DFT results

According to DFT (LDA), hexagonal GeSb₂Te₄ has an E_form of 0.00 eV/atom. As measured, GeSb2Te4 (R-3m) has a formation enthalpy of -79.14 kJ/mol (layered tetradymite-like, 298 K, silver-saturated, extrapolated from 455-505 K, EMF of galvanic cells). According to DFT-PBEsol, LiScZr₂O₆ (C2/m) has an E_form of -3.16 eV/atom. According to DFT-PBEsol, K₂TaBiO₆ (Amm2) has an E_form of -1.95 eV/atom. At the PET-OMat-S (machine-learned potential) level, TiWCo₄ (Pmma) shows an E_form of -0.14 eV/atom. At the DFT (LDA) level, PtNiGe₃ (P3m1) (remark: doubtful: it includes the strain energy of another functional's geometry) shows an E_form of -0.18 eV/atom. According to PBE+D3(BJ), AlTaSe₄ (P6̄m2) has an E_form of -0.58 eV/atom. At the DFT-PBE level, Mo2Co3Ni3 (P4mm) shows an E_form of 0.01 eV/atom. According to DFT-PBE, M'-YTaO₄ (P2/c) (started as Pc) (remark: doubtful: it includes the strain energy of another functional's geometry) has an E_form of -3.34 eV/atom. Experimentally, it has a formation enthalpy of -2067 kJ/mol (M' monoclinic, powder, 298 K, oxide melt solution calorimetry with literature oxide enthalpies). At the DFT-PBE level, Ho₅Co₂Ni₁₅Ge₈ (Amm2) shows an E_form of -0.51 eV/atom. According to vdW-DF-cx, PtPdNi₂Ge₄ (Pm) (remark: doubtful: it includes the strain energy of another functional's geometry) has an E_form of -0.33 eV/atom. According to DFT-PBE, AuInSn₂ (P3̄m1) has an E_form of -0.08 eV/atom. At the SevenNet-l3i5 (machine-learned potential) level, Ba₂TiPbO₆ (Amm2) shows an E_form of -2.39 eV/atom.